Simulation summary

- SrRh6As4 (P-6m2, No. 187): r²SCAN atomic volume 15.8 Å^3/atom [experiment: volume 15.66 Å³/atom (diffraction)]